Calculated properties

When CoSi2 (Fm-3m) is measured, the volume is 12.87 Å³/atom (diffraction).
Q: What does GFN1-xTB (tight binding) give for fluorite-type cobalt disilicide?
A: The cell volume per atom is 13.7 Å^3/atom.

Task: estimate the HSE12 result for Zr3V3C5N [P4/mmm] (remark: doubtful).
Answer: cell volume per atom 11.1 Å^3/atom

Q: What does PBEsol+DMFT give for TiW [P42/mmc]?
A: The calculated Eg is 0.00 eV.

Q: What does DFT (PBEsol) give for Ga2LaTi2 [I4/mmm]?
A: The magnetic moment per atom is 0.29 μB per atom.